Calculations on BiAuPF in P3m1 with PBE+D3(BJ) yield a cell parameter a of 4.157 angstrom, a unit cell dimension c of 6.065 angstrom, a density of 8.342 g cm⁻³ and an average nearest-neighbor distance of 2.412 angstrom. Experiment gives MgSiO3 (Pbcn) a = 9.25, b = 8.74, c = 5.32 Å (diffraction, on the paper's own axes) and a density of 3.1 g/cm³ (protoenstatite, 293 K). With DFT (LDA), we obtain for MgSiO3 in Pbcn a cell parameter a of 9.209 angstrom, a lattice parameter b of 8.620 angstrom, a unit cell dimension c of 5.281 angstrom, a density of 3.181 g cm⁻³, an average nearest-neighbor distance of 1.692 angstrom and a min. Mg–1NN distance of 1.982 angstrom. With DFT-PBE, we obtain for SnGeSi2O8 in Cmmm (-1.6% biaxial strain in the (001) plane) a cell parameter a of 6.119 angstrom, a lattice parameter b of 6.268 angstrom, a unit cell dimension c of 5.856 angstrom, a density of 5.553 g cm⁻³, an average nearest-neighbor distance of 1.831 angstrom and a min. Sn–1NN distance of 2.014 angstrom. With DFT-PBE, we obtain for Sn4Co8Dy3 in P63mc a cell parameter a of 8.898 angstrom and a unit cell dimension c of 7.438 angstrom. With PBE+D3(BJ), we obtain for Hf3Se4Te2 in P-3m1 a cell parameter a of 3.759 angstrom, a unit cell dimension c of 18.84 angstrom, a density of 7.970 g cm⁻³ and an average nearest-neighbor distance of 2.737 angstrom. With PBE+D3(BJ), we obtain for AlB3N4 in Imm2 (under 4.5 GPa pressure) a cell parameter a of 2.626 angstrom, a lattice parameter b of 11.64 angstrom, a unit cell dimension c of 4.691 angstrom, a density of 2.673 g cm⁻³, an average nearest-neighbor distance of 1.494 angstrom and a min. Al–1NN distance of 1.655 angstrom. Calculations on AlTi5I2 in I4/mmm (uniaxially strained by -2% along [001]) with PBE+D3(BJ) yield a cell parameter a of 3.925 angstrom, a unit cell dimension c of 21.57 angstrom, a density of 5.198 g cm⁻³, an average nearest-neighbor distance of 2.797 angstrom, a min. I–1NN distance of 2.861 angstrom and a maximum first-shell I–neighbour separation r_max of 2.861 angstrom. With DFT-PBE, we obtain for Pb6S3SeTe2 in C2/m (-1.6% uniaxial strain along [100]) a cell parameter a of 14.37 angstrom, a lattice parameter b of 4.431 angstrom, a unit cell dimension c of 12.46 angstrom, a density of 7.709 g cm⁻³, an average nearest-neighbor distance of 3.045 angstrom and a min. Te–1NN distance of 3.215 angstrom. Calculations on GaCuCoSb in Pmc21 (biaxial ε∥ = +2%, (001) plane) with DFT-PBEsol yield a cell parameter a of 3.710 angstrom, a lattice parameter b of 5.981 angstrom, a unit cell dimension c of 5.543 angstrom, a density of 8.476 g cm⁻³, an average nearest-neighbor distance of 2.438 angstrom and a min. Ga–1NN distance of 2.359 angstrom. Calculations on Al3B2P3Sb2 in R3m (under 4 GPa pressure) with DFT-PBE yield a cell parameter a of 3.730 angstrom, a unit cell dimension c of 47.60 angstrom, a density of 3.813 g cm⁻³ and an average nearest-neighbor distance of 2.244 angstrom. Experimentally, unstrained ReTiSi (P-62m) has a = 6.787, c = 3.223 Å. With DFT-PBE, we obtain for ReTiSi in P-62m (uniaxially strained by +1% along [0001]) a cell parameter a of 6.795 angstrom, a unit cell dimension c of 3.275 angstrom, a density of 9.973 g cm⁻³, an average nearest-neighbor distance of 2.519 angstrom, a min. Ti–1NN distance of 2.638 angstrom and a maximum first-shell Ti–neighbour separation r_max of 2.914 angstrom. With DFT-PBEsol, we obtain for PtTa4C4Sn in P3m1 (under 3 GPa pressure) a cell parameter a of 3.561 angstrom, a unit cell dimension c of 13.95 angstrom, a density of 11.77 g cm⁻³, an average nearest-neighbor distance of 2.127 angstrom, a min. Pt–1NN distance of 2.512 angstrom and a maximum first-shell Pt–neighbour separation r_max of 2.644 angstrom. Measurements on MgCaSi2O6 (C2/c) find a = 9.743, b = 8.923, c = 5.251 Å (on the paper's own axes). Measurements on unstrained MgCaSi2O6 (diopside, C2/c) find a density of 3.27 g/cm³. With DFT-PBE, we obtain for MgCaSi2O6 diopside (uniaxially strained by +0.75% along [010]) a cell parameter a of 9.871 angstrom, a lattice parameter b of 9.095 angstrom, a unit cell dimension c of 5.326 angstrom, a density of 3.137 g cm⁻³, an average nearest-neighbor distance of 1.746 angstrom and a min. Ca–1NN distance of 2.345 angstrom. As measured, GeS (amorphous) has a density of 3.31 g/cm³ (red-brown form, specific gravity). With DFT-PBEsol, we obtain for rock-salt GeS a cell parameter a of 5.337 angstrom, a density of 4.574 g cm⁻³ and an average nearest-neighbor distance of 2.669 angstrom. Calculations on Hf4CN3 in Cmmm (biaxial ε∥ = +1%, (100) plane) with DFT (r2SCAN) yield a cell parameter a of 6.397 angstrom, a lattice parameter b of 9.176 angstrom, a unit cell dimension c of 3.242 angstrom, a density of 13.40 g cm⁻³, an average nearest-neighbor distance of 2.269 angstrom and a min. Hf–1NN distance of 2.261 angstrom. With DFT-PBEsol, we obtain for VLi8O6 in R-3 a cell parameter a of 5.318 angstrom, a unit cell dimension c of 14.80 angstrom, a density of 2.783 g cm⁻³ and an average nearest-neighbor distance of 1.911 angstrom. With DFT (r2SCAN), we obtain for WHfO5 in Pmn21 (uniaxially strained by -1% along [001]) a cell parameter a of 3.851 angstrom, a lattice parameter b of 3.934 angstrom, a unit cell dimension c of 13.07 angstrom, a density of 7.415 g cm⁻³, an average nearest-neighbor distance of 1.886 angstrom and a min. W–1NN distance of 1.762 angstrom. Calculations on Y2ReO5 in P4/n with DFT-PBEsol yield a cell parameter a of 8.435 angstrom, a unit cell dimension c of 5.593 angstrom, a density of 7.412 g cm⁻³ and an average nearest-neighbor distance of 2.031 angstrom. Calculations on Cu5Ni4Co in P-6m2 with DFT-PBEsol (remark: doubtful) yield a cell parameter a of 2.458 angstrom, a unit cell dimension c of 20.50 angstrom, a density of 9.464 g cm⁻³, an average nearest-neighbor distance of 2.458 angstrom, a min. Co–1NN distance of 2.458 angstrom and a maximum first-shell Co–neighbour separation r_max of 2.491 angstrom. Calculations on BaPbZr2O6 in Pmm2 (+2% biaxial strain in the (001) plane) with DFT (r2SCAN) yield a cell parameter a of 4.273 angstrom, a lattice parameter b of 8.538 angstrom, a unit cell dimension c of 4.165 angstrom, a density of 6.809 g cm⁻³, an average nearest-neighbor distance of 2.212 angstrom and a min. Ba–1NN distance of 2.928 angstrom. With DFT-PBEsol, we obtain for ZrNbMo2N4 in P2/m (+1.5% biaxial strain in the (001) plane) a cell parameter a of 5.099 angstrom, a lattice parameter b of 2.942 angstrom, a unit cell dimension c of 5.725 angstrom, a density of 8.354 g cm⁻³, an average nearest-neighbor distance of 2.195 angstrom and a min. N–1NN distance of 2.164 angstrom. In the lab, Pb (Fm-3m) at ambient pressure shows a density of 11.34 g/cm³ (cast). In the lab, Pb (fcc, Fm-3m) at ambient pressure shows a = 4.94 Å (293 K). Calculations on Pb in Fm-3m (under 3 GPa pressure) with DFT-PBEsol yield a cell parameter a of 4.846 angstrom, a density of 12.10 g cm⁻³, an average nearest-neighbor distance of 3.427 angstrom, a min. Pb–1NN distance of 3.427 angstrom, a maximum first-shell Pb–neighbour separation r_max of 3.427 angstrom and a (V − V0)/V0 of -5.318 %. In the lab, InSe (R3m) shows a = 4.002, c = 24.961 Å (gamma polytype, rhombohedral, X-ray diffraction) and a density of 5.53 g/cm³ (rhombohedral). Calculations on gamma-InSe with PBE+D3(BJ) yield a cell parameter a of 4.038 angstrom, a unit cell dimension c of 24.92 angstrom, a density of 5.488 g cm⁻³, an average nearest-neighbor distance of 2.662 angstrom and a shortest In nearest-neighbor distance of 2.662 angstrom. As measured, unstrained CuGaO2 (R-3m) has a density of 6.034 g/cm³ (X-ray). With DFT-PBE, we obtain for 2H-CuGaO2 in P63/mmc (+1% biaxial strain in the (0001) plane) a cell parameter a of 3.052 angstrom, a unit cell dimension c of 11.52 angstrom, a density of 5.906 g cm⁻³, an average nearest-neighbor distance of 1.911 angstrom, a min. Ga–1NN distance of 2.030 angstrom and a maximum first-shell Ga–neighbour separation r_max of 2.030 angstrom.